filled skutterudite CeOs4P12 / DFT-r2SCAN / spin magnetic moment of Ce: 0.00 Bohr magnetons
double perovskite Ba2MgWO6 (space group Fm-3m, #225) / r²SCAN0 / a: 8.070 Å [experiment: a = 8.112 Å (single crystal, 300 K, single-crystal X-ray diffraction)]
tetradymite-type Sb2Te2Se (space group R-3m) / MS2 / a: 4.194 Å / unit cell dimension c: 30.045 Å [experiment: a = 4.178, c = 29.896 Å (rhombohedral tetradymite, 300 K, hexagonal setting, powder XRD)]
AlAs / optB86b-vdW / isotropic shear modulus: 40.8 GPa / effective isotropic Young modulus Y: 102 GPa / orientation-averaged Poisson's ratio: 0.257 / C11: 107 GPa / C12: 51.9 GPa / C13: 51.9 GPa [experiment: shear modulus = 42.4 GPa, Young's modulus = 116 GPa, Poisson's ratio = 0.26 (zincblende), C11 = 119.3 GPa (zinc blende, 300 K), C12 = 57.5 GPa (zincblende)]
filled skutterudite CeFe4P12 / rev-vdW-DF2 / K_0: 163 GPa [experiment: bulk modulus = 162 GPa (filled skutterudite, high-pressure X-ray diffraction)]
α-Li3N / DFT-PBE / ΔE_f: -0.38 eV/atom [experiment: formation enthalpy = -164 kJ/mol]
hexagonal Eu9MgB20O41S2 (space group P6_3/m, #176) / BLYP / volume: 10.8 Å^3/atom
matlockite-type SrClF / rVV10 / ΔE_f: -3.50 eV/atom